Compound	Space group	Case	Functional	Remark	Result	observed
Ag3Tl2BiO6	C2/m	-	r²SCAN+D4	-	volume per atom 17 A^3/atom	-
HfTa₃P₂	I4mm	-	r2SCAN meta-GGA	-	density 13.24 g/cm3; mean nearest-neighbour (NN) spacing 2.605 Å; a-axis lattice constant 3.774 Å; c-axis lattice parameter 13.79 Å; average first-shell bond length around the Ta site 2.677 Å	-
Heusler Zr₂TiAl	-	-	EAM (force field)	without LO-TO splitting	highest Γ-point phonon frequency 228 cm-1	-
Ti₈Fe₂ZnCd	I4/mmm	-	r²SCAN+rVV10	-	volume per atom 15 A^3/atom	-
Mo6N	P-31m	-	SCAN	-	ΔEf 0.1 eV per atom	-
Fe₂Ga₃	P3̄m1	-	PBEsol+SOC	-	electronic density of states near the Fermi level (within about 0.2 eV) 0.578 states/eV per atom; largest local magnetic moment (spin contribution) 2.031 μB; maximum absolute local orbital moment 0.068 μB	-
L12 PdAu₃	-	-	SCAN	-	ΔE relative to Pmm2 -31.63 meV/atom	-
InGa₃Sb₄	Amm2	-	r2SCAN meta-GGA	without LO-TO splitting	highest Γ-point phonon frequency 212 cm-1	-
MoAu₂Cu	P4mm	-	SevenNet-l3i5 (machine-learned potential)	-	lowest Γ-point phonon frequency excluding acoustic modes (imaginary reported as negative) 46.41 cm-1	-
Au₂InAlS₂Se₂	C2	-	LAK	doubtful: it includes the strain energy of another functional's geometry	ΔEf -0.6 eV per atom	-
PdAlSb	F4̄3m	-	GGA-PBEsol	-	B0 109 GPa	-
SrCu2O2	I41/amd	-	SevenNet-l3i5 (machine-learned potential)	without LO-TO splitting	highest Γ-point phonon frequency 585 cm-1	-
Ir₂Ga₃	P3̄m1	-	PET-OMat-S (machine-learned potential)	-	c44 39.48 GPa; Voigt-Reuss-Hill Poisson ratio ν_VRH 0.360; isotropic aggregate VP 4.300 km/s; transverse sound velocity vt of the polycrystalline aggregate 2.010 km/s; Debye temperature from elastic constants 265.8 K	-
In₄Al₂As₃P₃	P3m1	-	HLE17	-	effective mass of electrons 0.09 m0	-
BaVF₆	R3̄m	-	r2SCAN meta-GGA	-	volume per atom 14 A^3/atom	-
Pb₃Hg₃S₄Se₂	P3m1	-	GGA-PBEsol	-	volume per atom 31 A^3/atom	-
KGaO2	P63/mmc	-	DFT-LDA	-	Voigt–Reuss–Hill shear modulus 67.62 GPa; Young's modulus (Voigt–Reuss–Hill average) 173.2 GPa; c11 238.5 GPa; c12 106.9 GPa; c13 59.69 GPa	-
HfRuN₂	Pmma	-	DFT-LDA	-	electronic density of states near the Fermi level (within about 0.2 eV) 0.527 states/eV per atom	-
VNbMoP₃	R3	-	GGA-PBEsol	-	electronic density of states near the Fermi level (within about 0.2 eV) 0.488 states/eV per atom	-
Hf₃InB	Pm3̄m	-	PET-MAD-S 1.6 (machine-learned potential)	-	ΔEf -0.4 eV per atom	-
Cu₂ZrTe₃	C2/m	8 GPa	MACE-MPA-0 (machine-learned potential)	without LO-TO splitting	highest Γ-point phonon frequency 227 cm-1	-
NbGa	Cmcm	-	PET-OMat-S (machine-learned potential)	-	lowest Γ-point phonon frequency excluding acoustic modes (imaginary reported as negative) 84.00 cm-1	-
Hf2TiZrN4	P2/m	-	MACE-MPA-0 (machine-learned potential)	-	lowest Γ-point phonon frequency excluding acoustic modes (imaginary reported as negative) 85.38 cm-1	-
CsSbN	C2/m	-	r2SCAN meta-GGA	-	volume per atom 37 A^3/atom	-
Ba₂LaSbO₆	R3̄	-	r2SCAN meta-GGA	-	static k value 22	static permittivity = 15.8 (polycrystal, resonant modes of a filled microwave cavity)
Ga3AlP2Bi2	P3m1	-	OFR2	-	volume per atom 25 A^3/atom	-
Hg₄CdSe₂Te₃	Imm2	under biaxial strain of -1% in the (010) plane	GGA-PBEsol	-	lowest Γ-point phonon frequency excluding acoustic modes (imaginary reported as negative) 13.85 cm-1	-
scandium niobate (ScNbO₄)	Cmc2₁	-	HSEsol	-	calculated direct band gap 4.560 eV	ScNbO4 (monoclinic wolframite-type, P2/c): band gap = 4.8 eV (powder, UV-vis diffuse reflectance)
Hf₂Mo	I4/mmm	cell parameters taken from Ti₂Mo	r²SCAN+rVV10	-	calculated bandgap 0.0 eV	-
TiAl₅	C2/m	-	HSE12s	-	electronic density of states near the Fermi level (within about 0.2 eV) 0.479 states/eV per atom	-
BaPdSnSi2	I4mm	-	r2SCAN meta-GGA	-	e-ph resistivity at 300 K (I ∥ ab) 16.19 μΩ cm; phonon-limited resistivity along the c axis at 300 K 34.45 μΩ cm; electron-phonon coupling parameter 0.452; electronic mean free path ℓ at 300 K 8.571 nm	-
PtPdPb₄	P4/mmm	-	PET-OMAD-S (machine-learned potential)	-	volume per atom 25 A^3/atom	-